{"compound": "Ag4 Pd4 Pt1", "space_group": "I4/mmm", "method": "PBEsol", "volume [Å^3/atom]": 15}
{"compound": "Cd2SCl2", "space_group": "P-3m1", "method": "r²SCAN+rVV10", "volume [Å^3/atom]": 23}
{"compound": "Au1 B2 Zr2", "space_group": "Cmmm", "system": "lattice parameters set to Ti2AuB2 values", "method": "HISS", "electronic density of states near the Fermi level (within about 0.2 eV) [states/eV per atom]": 0.245}
{"compound": "C1 Hf2 Ir6", "space_group": "Fm-3m", "method": "MACE-MPA-0 (machine-learned potential)", "volume [Å^3/atom]": 14}
{"compound": "Ba1 Pt1 Sn1", "space_group": "P-6m2", "method": "r2SCAN", "electronic density of states near the Fermi level (within about 0.4 eV) [states/eV per atom]": 0.797}
{"compound": "Ba1 Se1 Sr1 Te1", "space_group": "R3m", "method": "SCAN", "CBM effective mass [m₀]": 0.39}
{"compound": "Ag1 Br6 Ca2 Li1", "space_group": "R3", "system": "uniaxial [1-100] strain of +4.5%, laterally clamped", "method": "HSE06", "remark": "without LO-TO splitting", "top zone-centre optical mode [cm^-1]": 208}
{"compound": "As2 Ga1 In3 N2", "space_group": "Cm", "system": "ε_biax = -1% in the (010) plane", "method": "r2SCAN", "cell length a [Å]": 12.26, "length of lattice vector b [Å]": 3.877, "cell parameter along the c axis [Å]": 6.676, "ρ [g/cc]": 6.277, "average nearest-neighbor distance [Å]": 2.189, "shortest center-to-vertex distance in the N coordination polyhedron [Å]": 1.974}
{"compound": "BaCaAs12", "space_group": "Pm", "method": "optB88-vdW", "electronic density of states near the Fermi level (within about 0.4 eV) [states/eV per atom]": 0.376}
{"compound": "Hf2 O8 Sr2 Zr1", "space_group": "C2/m", "method": "EV93", "average electronic part of the relative permittivity": 3.643, "long-wavelength refractive index n∞ averaged over polarisation directions": 1.909}
{"compound": "barium hexafluorosilicate (BaSiF6)", "space_group": "R-3m", "system": "+1% uniaxial deformation along [0001]", "method": "PBEsol", "lowest q = 0 optical phonon frequency ν_opt (minus sign if imaginary) [cm^-1]": 21.60}
{"compound": "Al5 As1 P4", "space_group": "I-4m2", "method": "PET-OMAD-S (machine-learned potential)", "E_f [eV per atom]": -0.5}
{"compound": "Rb2SF4Cl2", "space_group": "I4/m", "method": "PBEsol+D3(BJ)", "harmonic average of the effective mass of holes over crystal directions [m₀]": 2.166}
{"compound": "Au1 Sb1 Sr1", "space_group": "P-6m2", "method": "r2SCAN", "remark": "without LO-TO splitting", "top zone-centre optical mode [cm^-1]": 155}
{"compound": "chromium silicon telluride (CrSiTe3)", "space_group": "R-3", "system": "+1.6% uniaxial deformation along [1-100]", "method": "HISS", "magnetic moment per atom [μ_B/atom]": 0.6, "experiment": "unstrained CrSiTe3 (R-3): saturation moment per atom = 0.56 μB (single crystal, 2 K, vibrating sample magnetometry)"}
{"compound": "Sc2Si4O11", "space_group": "P-1", "system": "on the lattice of Al2Si4O11", "method": "MACE-MPA-0+D3(BJ) (machine-learned potential)", "remark": "without LO-TO splitting", "top zone-centre optical mode [cm^-1]": 1075}
{"compound": "Hg1 I4 Sr2", "space_group": "R-3m", "method": "r²SCAN+rVV10", "remark": "without LO-TO splitting", "top zone-centre optical mode [cm^-1]": 158}
{"compound": "HfPtGa", "space_group": "P63/mmc", "method": "PBEsol", "volume [Å^3/atom]": 16}
{"compound": "MgNb2B6", "space_group": "P6/mmm", "method": "HSE06", "remark": "without LO-TO splitting", "top zone-centre optical mode [cm^-1]": 895}
{"compound": "Al1 Ga1 Y1", "space_group": "P-6m2", "method": "LDA", "remark": "doubtful: it relaxed to a cell whose proportions differ from the given one's by over 8%", "ΘD (elastic) [K]": 418.9}
{"compound": "Pb2AlTaO6", "space_group": "Fm-3m", "system": "at 6 GPa", "method": "GAM", "lowest q = 0 optical phonon frequency ν_opt (minus sign if imaginary) [cm^-1]": 53.91}
{"compound": "RbHgGaF6", "space_group": "P312", "method": "HISS+SOC", "incompressibility [GPa]": 31}
{"compound": "LuTiNO2", "space_group": "I212121", "method": "HSE06", "CBM effective mass [m₀]": 0.71}
{"compound": "Cd1 Ga1 In1 Se2 Te2", "space_group": "C2", "system": "P = 2 GPa", "method": "HISS", "calculated minimum vertical band gap [eV]": 2.171}
{"compound": "Cs1 Rb1 Te1", "space_group": "P4_2/mmc", "method": "rSCAN", "calculated band gap Eg [eV]": 2.0}
{"compound": "fct CoPt", "method": "LDA", "electronic density of states near the Fermi level (within about 0.2 eV) [states/eV per atom]": 1.131, "mean Fermi velocity ⟨vF⟩ [10⁵ m/s]": 4.002, "spin polarization near the Fermi level [%]": -52.32, "highest spin magnetic moment among all atomic sites [μ_B]": 1.762, "experiment": "ordered moment = 1.7 μB (for Co, on a powder)"}
{"compound": "Ni5 Pt1", "space_group": "P-6m2", "system": "ε_biax = +1.5% in the (0001) plane", "method": "MS-B86bl", "magnetic moment per atom [μ_B/atom]": 0.7}
{"compound": "Pd3 Pt6 Sc1 Y2", "space_group": "C2/m", "system": "ε_biax = -1.5% in the (010) plane", "method": "PET-MAD-S 1.6 (machine-learned potential)", "strain energy Es [meV per atom]": 5.736, "average in-plane stress (tensile positive) [GPa]": -3.713}
{"compound": "Au1 Nb1 Ti1", "space_group": "P4/nmm", "method": "r2SCAN", "volume [Å^3/atom]": 17}
{"compound": "Ca4AsSbO", "space_group": "I4mm", "method": "HSE06", "cell length a [Å]": 4.597, "cell parameter along the c axis [Å]": 16.16, "ρ [g/cc]": 3.627, "average nearest-neighbor distance [Å]": 2.623, "shortest center-to-vertex distance in the Sb coordination polyhedron [Å]": 3.191, "longest center-to-vertex distance in the Sb coordination polyhedron [Å]": 3.326}
{"compound": "barium nitride (Ba3N2)", "space_group": "R-3c", "method": "PBEsol", "lowest q = 0 optical phonon frequency ν_opt (minus sign if imaginary) [cm^-1]": 58.92}
{"compound": "Li1 Na1 Ra1 Se4 Sn1", "space_group": "I-4", "system": "+1.2% uniaxial deformation along [001]", "method": "PBEsol", "lowest q = 0 optical phonon frequency ν_opt (minus sign if imaginary) [cm^-1]": 52.91, "average electronic part of the relative permittivity": 5.818, "long-wavelength refractive index n∞ averaged over polarisation directions": 2.412, "optical anisotropy Δn (ne − no)": -0.015}